DFT results

r2SCAN predicts that Mo4La2O15 (#2) (spin-unpolarized) has a density of 4.50 g cm⁻³ and a cohesive energy (E_coh) of 6.08 eV per atom.
derived from diffusion Monte Carlo on cohesion (with LDA's fixed nodes) and from the RPA on formation and cohesion (on r2SCAN's orbitals) gives BaSi6ON8 (#44) a cohesive energy missed by the RPA of 0.27 eV per atom.
r2SCAN gives AlSiP3 (#62) a rigidity modulus of 68 GPa and a modulus of elasticity of 164 GPa.
r2SCAN gives NiFe3P2 (#26) a volume per atom of 10.9 Å3/atom.
r2SCAN+U gives ZnFeO5P (#9) a magnetization M of 0.00 Bohr magnetons per atom.
r2SCAN predicts that SrPd5 (P6/mmm) has a formation energy from the elements of -0.38 eV per atom.
r2SCAN predicts that the (11-20) surface of Zr5ZnPb3 (P63/mcm) has a vacuum work function of 4.03 eV.
r2SCAN predicts that BaMoTeO5F2 (P21/c) has a formation energy from the elements of -2.43 eV per atom.
r2SCAN predicts that Mn5Co6Ga (Cmmm) has a rigidity modulus of 121 GPa and a modulus of elasticity of 302 GPa.
r2SCAN predicts that MgHgZn2S4 (I-42m) has a formation energy from the elements of -0.94 eV per atom.
r2SCAN+D4 predicts that C6H8N10 (P21/c) has a bulk modulus K of 18 GPa.
r2SCAN gives CoTi10As5 (#97) a bulk modulus K of 148 GPa.
r2SCAN gives a (101)-oriented surface of BeAg2SiS4 (#82) a surface energy per unit area of 0.47 J m-2.
In the lab, HgWO4 (C2/c) shows a volume of 13.47 Å³/atom (295 K, diffraction). r2SCAN predicts that mercury tungstate (#15) has a volume per atom of 13.7 Å3/atom.
r2SCAN+rVV10 gives SnCaSe2 (#166) a formation energy from the elements of -1.33 eV per atom.
r2SCAN predicts that a (112)-oriented surface of Cu3BiSe4 (#121) has a surface energy per unit area of 0.32 J m-2.
GW (G0W0@r2SCAN) predicts that Ga2Os (#70) (start: r²SCAN) has a theoretical band gap Eg of 1.01 eV.
r2SCAN+rVV10 predicts that the (100) surface of α-ScO(OH) (Pnma) has an E_vac − E_VBM of 7.21 eV.
r2SCAN gives MoZr5 (#12) a density of 7.00 g cm⁻³, a signed distance to the hull of all other phases (positive above) of 59 meV/atom, a cohesive energy (E_coh) of 5.65 eV per atom and a density of states at the Fermi energy of 1.18 per eV per atom.
r2SCAN+rVV10 predicts that Ga3InO6 (#8) has a magnetization M of 0.00 Bohr magnetons per atom.
PBEsol gives the (201) surface of MnCoSi2 (P21) (no spin) a surface energy per unit area of 2.57 J m-2.
r2SCAN predicts that Al2Sr3Ge2 (#71) has a bulk modulus K of 44 GPa.
In experiments on MnTiO3 (R-3), the ordered moment is 4.6 μB (for Mn, neutron diffraction). HSE06 predicts that pyrophanite (manganese titanate) has a site magnetic moment (max.) of 4.17 μ_B, a Js of 0.00 T and an energy gain of the FM state over the most stable alternative spin configuration of -39 meV per magnetic atom.
r2SCAN predicts that Al2BaC2 (#164) has a magnetization M of 0.00 Bohr magnetons per atom.